MS-B86bl gives a Sc substitutional on Nb in tetragonal Ta2NbO6 (space group P42/mnm, no. 136) (1 in 4) a density of states within about 0.4 eV of the Fermi energy of 0.311 states/eV per atom. DD-r²SCANH predicts that monoclinic Cu2AgTaSSe3 (space group Cm, no. 8) has a theoretical electronic band gap of 2.75 eV. DFT-PBEsol predicts that orthorhombic Li3Ca2Sc3 (space group Amm2, no. 38) has an E_form of 0.28 eV atom⁻¹. DFT-r2SCAN gives trigonal CsK2At3(10-10) (space group P-3m1, no. 164) (13.5 Å film) a theoretical direct band gap of 2.701 eV. DFT-r2SCAN predicts that monoclinic Zr2AuAl2 (space group C2/m, no. 12) has a density of states within about 0.4 eV of the Fermi energy of 0.568 states/eV per atom. PBEsol+DMFT predicts that tetragonal SrMnIrP2(100) (space group I-4m2, no. 119) (5.9 Å film) has a largest persistent d-electron local moment in the paramagnet of 2.612 Bohr magnetons and a largest instantaneous d-electron local moment of 2.940 Bohr magnetons. DFT-PBEsol gives a neutral vacant As site in tetragonal ZnMnAsO (space group P4/nmm, no. 129) (32-atom cell) (remark: doubtful) a net spin magnetic moment per cell of 0.676 Bohr magnetons. DFT-r2SCAN predicts that a (010) surface slab of IrCo (about 8 Å thick ({0001} on the underlying hexagonal axes), with Pt for the outermost Co) has a density of states within about 0.2 eV of the Fermi energy of 1.050 states/eV per atom, a spin polarization around the Fermi energy of 10.33 % and a maximum local spin moment of 1.997 Bohr magnetons. rMS-RPBEl gives tetragonal LaPd2GaGe(100) (space group P4/nmm, no. 129) (8.6 Å film) a density of states within about 0.2 eV of the Fermi energy of 0.585 states/eV per atom. DFT-r2SCAN gives the (110) surface of Heusler ScCu2Ga (space group Fm-3m) (4.3 Å film) an average nearest-neighbor distance ⟨dNN⟩ of 2.547 angstrom, a separation of the film's two opposite outermost atomic planes of 2.624 angstrom and a shortest interatomic distance of 2.514 angstrom. DFT-HSE06 predicts that a neutral vacant C site (site 2 of 2) in triclinic V8GaC4 (space group P-1, no. 2) (26-atom cell, from the pure elements) (remark: doubtful: it includes the strain energy of another functional's geometry) has a formation enthalpy of 2.81 eV. DFT-PBEsol gives neutral interstitial S in soluble anhydrite (CaSO4) (space group P6422, no. 181) (54-atom cell, from the pure elements) (remark: doubtful: the cell isn't fully relaxed) a formation enthalpy of 2.64 eV. DFT-r2SCAN gives tetragonal Sc2CoAl4Ge2(100) (space group I4/mmm, no. 139) (6.0 Å film) an average nearest-neighbor distance ⟨dNN⟩ of 2.528 angstrom, a separation of the film's two opposite outermost atomic planes of 4.263 angstrom and a shortest interatomic distance of 2.338 angstrom. GAM gives Si substituting for Sb (site 5 of 5) in In2Al6As3Sb5 (space group R3m) (1 in 15) (remark: doubtful: it includes the strain energy of another functional's geometry) a substitution energy E_sub of 0.96 eV. r²SCAN+SOC gives a Ti substitutional on vanadium (next to 6 Al and 6 V) in tetragonal V5Al4 (space group I4/mmm, no. 139) (1 in 15) a density of states within about 0.4 eV of the Fermi energy of 0.635 states/eV per atom. HSE06+D3 gives monoclinic NbOBr2 (space group C2, no. 5) a unit cell dimension a of 14.34 angstrom, a cell parameter along the b axis of 3.873 angstrom, a unit-cell edge length c of 6.989 angstrom, a density ρ of 4.766 g/cm³, an average nearest-neighbor distance ⟨dNN⟩ of 2.205 angstrom and a cell angle beta (conventional cell) of 105.2 °. HISS predicts that LiVSi2O6 (space group C2/c) has a net magnetization of 0.20 Bohr magnetons per atom. DFT-PBEsol predicts that triclinic Ta10IrPd (space group P-1, no. 2) has a theoretical electronic band gap of 0.00 eV. LAK gives an In substitutional on Hg (site 1 of 2) in tetragonal MgHg3Se4 (space group I-42m, no. 121) (1 in 12) a theoretical widest gap in the density of states around EF of 0.507 eV and a theoretical energy of the lowest unoccupied state relative to the highest occupied state of 0.000 eV. DFT-HSE06 predicts that a neutral Fe vacancy in EuFe4Al8 (space group I4/mmm) (26-atom cell, from the pure elements) (remark: doubtful: it includes the strain energy of another functional's geometry) has a formation enthalpy of 1.53 eV. DFT-HSE06 gives Ti substituting for Hg in HgO (space group P3221) (1 in 12) a theoretical widest gap in the density of states around EF of 1.869 eV and a theoretical energy of the lowest unoccupied state relative to the highest occupied state of 1.869 eV. In experiments on undoped HgO (Pnma), the band gap is 2.19 eV (powder, photoconductivity). DFT-HSE06 gives tetragonal CaIrPtSi2 (space group P4/nmm, no. 129) a density of states within about 0.2 eV of the Fermi energy of 0.296 states/eV per atom. DFT-r2SCAN predicts that a Sn substitutional on Mg in tetragonal CaMg4Pd2 (space group P42/mnm, no. 136) (1 in 16) has a density of states within about 0.4 eV of the Fermi energy of 0.383 states/eV per atom. DFT-HSE06 predicts that a (110) surface slab of MgNi2Ga (about 8 Å thick, with In for the outermost Ga) (remark: doubtful) has a density of states within about 0.2 eV of the Fermi energy of 0.342 states/eV per atom.